Computed values

crystal  space group  case  theory  volume [Å³/atom]  expt.
diamond-cubic Ge  Fd-3m  -0.75% biaxial strain in the (001) plane  GGA-PBEsol  23  unstrained Ge (Fd-3m): volume = 22.63 Å³/atom (298 K, diffraction)
wurtzite cadmium selenide  -  (0001) plane strained biaxially by -1%  PBE+D3(BJ)  29  unstrained CdSe (P63mc): volume = 28.05 Å³/atom (diffraction)
CdO  Fm-3m  -  GGA-PBEsol  13  volume = 12.94 Å³/atom (diffraction)
magnesium orthosilicate  No. 227  (001) plane strained biaxially by +1.6%  rigid-ion Morse (force field)  10  unstrained Mg2SiO4 (Fd-3m): volume = 9.36 Å³/atom (diffraction)
B2 AuLu  -  -  DFT-LDA  20  volume = 21.35 Å³/atom (diffraction)
NbGa3  I4/mmm  -0.75% biaxial strain in the (001) plane  PET-OMat-S (machine-learned potential)  16  unstrained NbGa3 (I4/mmm): volume = 15.69 Å³/atom (diffraction)
Al2PSb  P-4m2  at 1 GPa  PET-OMAD-S+D3(BJ) (machine-learned potential)  23  -
face-centered cubic palladium  -  -  PET-MAD-S 1.6 (machine-learned potential)  15  volume = 14.75 Å³/atom (diffraction)
hexagonal lanthanum oxide  No. 164  P = 2.5 GPa  GGA-PBEsol  16  La2O3 (Ia-3) at ambient pressure: volume = 18.62 Å³/atom (diffraction)
B2NP  No. 38  -  GFN1-xTB (tight binding)  11  -
antifluorite rubidium telluride  -  -2% uniaxial strain parallel to [001]  r²SCAN  52  -
ZrLi  Pm-3m  -  GGA-PBE  19  -